Computed values

Within HSE06@PBE, HfZr3S8 (space group I-42m) (at 1 GPa) is found to have a calculated E$_g$^dir of 2.163 eV. SnSiC$_2$ (space group P6$_3$mc) (under +4.5% shear between [1$\bar{1}$00] and [0001]) was studied in revPBE, where its direction-averaged hole mass m$_h$ (harmonic mean) equals 0.517 mₑ. Within PET-MAD-S 1.6 (machine-learned potential), Sr2TiNbO6 (space group P4/mmm) (+2.4% uniaxial strain along [001]) is found to have an average volume per atom of 13 Å3/atom. In the lab, unstrained Te (P3221) shows a volume of 33.77 Å³/atom (diffraction). Within PBEsol, Te (space group Pm-3m) (-1.5% biaxial strain in the (110) plane) is found to have an average volume per atom of 31 Å3/atom.